Calculations on MnP-type IrSi with PBE0 yield a volume of 13.9 A^3/atom. When it is measured, the volume is 13.99 Å³/atom (diffraction). With LAK, we obtain for K2B4O7 (P-1) an E_form of -2.54 eV/atom. Experimentally, K2B4O7 (phase not stated) has a formation enthalpy of -3326.3 kJ/mol (298 K). Calculations on NaCl-type PrAs with DFT (LDA) yield a lattice parameter along the a axis of 5.956 angstrom. In the lab, PrAs (Fm-3m) shows a = 6.01 Å (NaCl type, 298 K). Calculations on rock-salt NaBr with revPBE (remark: without LO-TO splitting) yield an ω_max(Γ) of 105 cm⁻¹. In the lab, NaBr (Fm-3m) shows a highest zone-centre phonon of 135 cm⁻¹ (film, far-infrared transmission). Calculations on PrFe4P12 (Im-3) with DFT-r2SCAN yield a shear modulus of a randomly oriented polycrystal of 130 GPa, a polycrystalline Young's modulus E of 308 GPa, an isotropic Poisson ratio ν of 0.188, a c11 of 347 GPa, a c12 of 73.3 GPa and a c13 of 73.3 GPa. With RPBE, we obtain for spinel WNa2O4 an E_form of -2.08 eV/atom. As measured, it has a formation enthalpy of -1541.8 kJ/mol (cubic, 298 K). With DFT-PBEsol, we obtain for Ni2MnGa (Fm-3m) an E_form of -0.26 eV/atom. In the lab, it shows a formation enthalpy of -119.2 kJ/mol (298 K, direct reaction calorimetry). Calculations on Tl6SI4 (P4/mnc) with r2SCAN+D4 yield a volume of 39.1 A^3/atom. Experiment gives Tl6SI4 (P4/mnc) a volume of 36.69 Å³/atom (293 K, diffraction). With LAK, we obtain for 9R-RuBaO3 (R-3m) a volume of 14.4 A^3/atom. As measured, it has a volume of 13.78 Å³/atom (diffraction). Calculations on MgCu2-type Zn2Zr with MS2 yield a Zr spin moment of 0.60 μ_B. Calculations on TiOBr (Pmmn) with BLYP (remark: it relaxed far from the starting structure; in its own antiferromagnetic order) yield a magnetization M of 0.00 μ_B/atom. Calculations on MoAg2I4O14 (C2/c) with DFT-HSE06 yield a lattice parameter along the a axis of 12.709 angstrom, a unit-cell parameter b of 5.818 angstrom, a c-axis length of 17.729 angstrom and an angle β between lattice vectors a and c of 99.02 deg. With vdW-DF-cx, we obtain for hauerite (MnS2) an E_form of -0.61 eV/atom. Experimentally, MnS2 (Pa-3) has a formation enthalpy of -223.8 kJ/mol (hauerite, 298 K). Calculations on BiAgCs2Br6 double perovskite with PBE0 yield a calculated minimum direct band gap of 3.89 eV. When BiAgCs2Br6 (Fm-3m) is measured, the smallest direct gap is 2.5 eV (film, optical absorption). With PBEsol, harmonic, on the crystal relaxed again in that, we obtain for double perovskite Cs2NaFeCl6 (Fm-3m) (remark: without LO-TO splitting) an ω_max(Γ) of 285 cm⁻¹. When it is measured, the highest zone-centre phonon is 299.7 cm⁻¹ (single crystal, 110 K, polarised Raman scattering). With SCAN, we obtain for rock-salt NbC a c33 of 690 GPa, a c44 of 182 GPa and a c66 of 182 GPa. Measurements on it find a C44 of 150 GPa (rock salt, single crystal).